Calculated properties

Q: What does PET-OMAD-S (machine-learned potential) give for CdZn5STe5 (Cm)?
A: The VRH shear modulus G is 21.79 GPa, the modulus of elasticity (Hill average) is 57.01 GPa, the frequency of the highest optical mode at Γ in the computed cell is 289.3 cm-1, the VRH Poisson's ratio is 0.308, the isotropic aggregate V_P is 3.743 km s⁻¹ and the transverse sound velocity v_t of the polycrystalline aggregate is 1.971 km s⁻¹.

Task: estimate the PET-MAD-S 1.6 (machine-learned potential) result for K5NCl2 (R-3m).
Answer: VRH shear modulus G 7.18 GPa, modulus of elasticity (Hill average) 18.70 GPa, stiffness matrix element C11 25.78 GPa, stiffness matrix element C12 12.48 GPa, stiffness matrix element C13 12.32 GPa and stiffness matrix element C33 18.44 GPa

Task: estimate the PET-OMat-S (machine-learned potential) result for Ti2BaKO6 (Fm-3m).
Answer: VRH shear modulus G 91.97 GPa, modulus of elasticity (Hill average) 228.6 GPa, stiffness matrix element C11 277.0 GPa, stiffness matrix element C12 83.83 GPa, stiffness matrix element C44 89.03 GPa and VRH Poisson's ratio 0.243

Task: estimate the SevenNet-l3i5+D3(BJ) (machine-learned potential) result for strontium metaplumbate (C2/m).
Answer: VRH shear modulus G 21.81 GPa, modulus of elasticity (Hill average) 60.51 GPa, frequency of the highest optical mode at Γ in the computed cell 553.9 cm-1, VRH Poisson's ratio 0.387, isotropic aggregate V_P 4.177 km s⁻¹ and transverse sound velocity v_t of the polycrystalline aggregate 1.791 km s⁻¹

Q: What does GGA-PBEsol give for HfNa2SO6 (R-3)?
A: The VRH shear modulus G is 97.95 GPa, the modulus of elasticity (Hill average) is 247.6 GPa, the stiffness matrix element C11 is 318.7 GPa, the stiffness matrix element C12 is 111.3 GPa and the stiffness matrix element C13 is 102.7 GPa.

Task: estimate the LDA result for InScY2N4 (P4/mmm).
Answer: VRH shear modulus G 131.5 GPa, modulus of elasticity (Hill average) 321.3 GPa, stiffness matrix element C11 373.3 GPa, stiffness matrix element C12 103.5 GPa, stiffness matrix element C13 100.5 GPa and stiffness matrix element C33 374.1 GPa

Q: What does MACE-MPA-0 (machine-learned potential) give for GaNi6Nb (P4/mmm)?
A: The VRH shear modulus G is 95.83 GPa, the modulus of elasticity (Hill average) is 247.4 GPa, the stiffness matrix element C11 is 293.9 GPa, the stiffness matrix element C12 is 151.7 GPa, the stiffness matrix element C13 is 152.3 GPa and the stiffness matrix element C33 is 274.4 GPa.

Task: estimate the SevenNet-0 (machine-learned potential) result for Pt3Rh6Mo2Cr (C2/m).
Answer: VRH shear modulus G 64.22 GPa, modulus of elasticity (Hill average) 177.0 GPa, frequency of the highest optical mode at Γ in the computed cell 195.1 cm-1, VRH Poisson's ratio 0.378, isotropic aggregate V_P 4.897 km s⁻¹ and transverse sound velocity v_t of the polycrystalline aggregate 2.167 km s⁻¹

Task: estimate the GGA-PBEsol result for ZnCd3STe3 (P3m1).
Answer: VRH shear modulus G 16.12 GPa, modulus of elasticity (Hill average) 43.31 GPa, stiffness matrix element C11 67.97 GPa, stiffness matrix element C12 36.41 GPa and stiffness matrix element C13 31.11 GPa

Task: estimate the PET-MAD-S 1.6 (machine-learned potential) result for Al2B3P4As (R3m).
Answer: VRH shear modulus G 81.17 GPa, modulus of elasticity (Hill average) 195.0 GPa, stiffness matrix element C11 213.5 GPa, stiffness matrix element C12 38.89 GPa, stiffness matrix element C13 49.31 GPa and stiffness matrix element C33 287.3 GPa

Q: What does PET-MAD-S 1.6 (machine-learned potential) give for Cd2MgBe3Se6 (C2)?
A: The VRH shear modulus G is 28.34 GPa, the modulus of elasticity (Hill average) is 73.45 GPa, the frequency of the highest optical mode at Γ in the computed cell is 500.9 cm-1, the mixing energy relative to BeMgSe2 and BeCdSe2 in the P-4m2 structure is 0.071 meV per atom, the VRH Poisson's ratio is 0.296 and the isotropic aggregate V_P is 4.564 km s⁻¹.

Q: What does GGA-PBEsol give for MgRb2SiTe4 (I-42m)?
A: The VRH shear modulus G is 9.86 GPa, the modulus of elasticity (Hill average) is 25.12 GPa, the stiffness matrix element C11 is 31.52 GPa, the stiffness matrix element C12 is 10.92 GPa and the stiffness matrix element C13 is 8.63 GPa.

Experiment gives GaSb (F-43m) a shear modulus of 34.2 GPa (isotropic average of measured elastic constants), a Young's modulus of 76 GPa (cubic, 298 K), a C11 of 88.34 GPa (single crystal, 300 K), a C12 of 40.3 GPa (cubic), a C44 of 43.3 GPa (single crystal, 298 K, adiabatic) and a Poisson's ratio of 0.3 (sphalerite).
Q: What does PET-OMAD-S (machine-learned potential) give for zinc-blende gallium(III) antimonide (F-43m)?
A: The VRH shear modulus G is 26.31 GPa, the modulus of elasticity (Hill average) is 66.75 GPa, the stiffness matrix element C11 is 71.03 GPa, the stiffness matrix element C12 is 36.57 GPa, the stiffness matrix element C44 is 34.94 GPa and the VRH Poisson's ratio is 0.269.

Q: What does EAM (force field) give for PdCo4 (Immm)?
A: The VRH shear modulus G is 54.82 GPa, the modulus of elasticity (Hill average) is 148.9 GPa, the VRH Poisson's ratio is 0.358, the isotropic aggregate V_P is 5.128 km s⁻¹, the transverse sound velocity v_t of the polycrystalline aggregate is 2.411 km s⁻¹ and the Debye temperature derived from elastic moduli is 352.4 K.

Q: What does HSE12 give for RuCu (Pmma)?
A: The VRH shear modulus G is 76.24 GPa, the modulus of elasticity (Hill average) is 202.8 GPa, the VRH Poisson's ratio is 0.330, the isotropic aggregate V_P is 5.313 km s⁻¹, the transverse sound velocity v_t of the polycrystalline aggregate is 2.675 km s⁻¹ and the Debye temperature derived from elastic moduli is 381.5 K.

Q: What does PET-MAD-S 1.6 (machine-learned potential) give for BaAsF (Cmcm)?
A: The VRH shear modulus G is 22.48 GPa, the modulus of elasticity (Hill average) is 57.90 GPa, the VRH Poisson's ratio is 0.288, the isotropic aggregate V_P is 3.753 km s⁻¹, the transverse sound velocity v_t of the polycrystalline aggregate is 2.049 km s⁻¹ and the Debye temperature derived from elastic moduli is 236.2 K.

Task: estimate the MACE-MPA-0 (machine-learned potential) result for Pb4GeTe5 (I4/mmm).
Answer: VRH shear modulus G 21.01 GPa, modulus of elasticity (Hill average) 53.44 GPa, stiffness matrix element C11 69.05 GPa, stiffness matrix element C12 42.53 GPa, stiffness matrix element C13 9.43 GPa and stiffness matrix element C33 90.95 GPa

Task: estimate the GGA-PBEsol result for CaFe2S4 (I4/m).
Answer: VRH shear modulus G 14.47 GPa, modulus of elasticity (Hill average) 37.30 GPa, highest spin moment of any atom 2.197 μ_B, VRH Poisson's ratio 0.289, isotropic aggregate V_P 3.723 km s⁻¹ and transverse sound velocity v_t of the polycrystalline aggregate 2.028 km s⁻¹

Q: What does HSE06 give for Ca2HgSi (Fm-3m)?
A: The VRH shear modulus G is 32.65 GPa, the modulus of elasticity (Hill average) is 78.24 GPa, the stiffness matrix element C11 is 92.84 GPa, the stiffness matrix element C12 is 18.39 GPa, the stiffness matrix element C44 is 29.91 GPa and the VRH Poisson's ratio is 0.198.

Task: estimate the PET-MAD-S 1.6 (machine-learned potential) result for W8TaZr (P-1).
Answer: VRH shear modulus G 102.0 GPa, modulus of elasticity (Hill average) 263.2 GPa, VRH Poisson's ratio 0.290, isotropic aggregate V_P 4.448 km s⁻¹, transverse sound velocity v_t of the polycrystalline aggregate 2.420 km s⁻¹ and Debye temperature derived from elastic moduli 315.0 K

Q: What does GGA-PBEsol give for Mo3Ge4Si2 (C222)?
A: The VRH shear modulus G is 129.2 GPa, the modulus of elasticity (Hill average) is 316.9 GPa, the VRH Poisson's ratio is 0.226, the isotropic aggregate V_P is 6.677 km s⁻¹, the transverse sound velocity v_t of the polycrystalline aggregate is 3.972 km s⁻¹ and the Debye temperature derived from elastic moduli is 539.5 K.

Task: estimate the AM05 result for TiCdCu2S4 (I-42m).
Answer: VRH shear modulus G 17.59 GPa, modulus of elasticity (Hill average) 49.05 GPa, stiffness matrix element C11 97.09 GPa, stiffness matrix element C12 71.61 GPa and stiffness matrix element C13 67.80 GPa

Q: What does PET-OMAD-S (machine-learned potential) give for Zn3Cd3S2Te4 (Cm)?
A: The VRH shear modulus G is 17.61 GPa, the modulus of elasticity (Hill average) is 47.13 GPa, the VRH Poisson's ratio is 0.339, the isotropic aggregate V_P is 3.617 km s⁻¹, the transverse sound velocity v_t of the polycrystalline aggregate is 1.786 km s⁻¹ and the Debye temperature derived from elastic moduli is 197.1 K.

Task: estimate the MACE-MPA-0+D3(BJ) (machine-learned potential) result for La2Hf2O7 (C2/m).
Answer: VRH shear modulus G 21.61 GPa, modulus of elasticity (Hill average) 60.14 GPa, VRH Poisson's ratio 0.391, isotropic aggregate V_P 4.397 km s⁻¹, transverse sound velocity v_t of the polycrystalline aggregate 1.858 km s⁻¹ and Debye temperature derived from elastic moduli 238.6 K